DFT results

crystal; symmetry; theory; formation energy per atom [eV atom⁻¹]; experiment
monoclinic K2FeC2O6; C2/m; r2SCAN+U; -1.82; -
orthorhombic FeMn2W2B5; Cmcm; r2SCAN; -0.36; -
tetragonal LuAsO4; I41/amd; r2SCANh; -2.60; -
rhombohedral AlCu3K3F12; R-3m; r2SCAN+rVV10; -2.70; -
cubic Na5Cs4Sb3; P-43m; r2SCAN+rVV10; -0.39; -
orthorhombic FeMnCa2O5; Pmc21; r2SCAN; -2.54; -
trigonal ZrLi7N2; P-3m1; r2SCAN; -0.58; -
LiLaMgAu; F-43m; r2SCAN; -0.45; -
RbTaO3; Cmcm; r2SCAN; -2.80; -
hexagonal CuZr2; P6222; r2SCAN; -0.11; CuZr2 (I4/mmm): formation enthalpy = -33 kJ/mol, or -0.114 eV per atom (by calorimetry)
L10 PtCr; P4/mmm; PBE; -0.33; -
triclinic Ag5Li7S6; P1; r2SCAN+rVV10; -0.91; -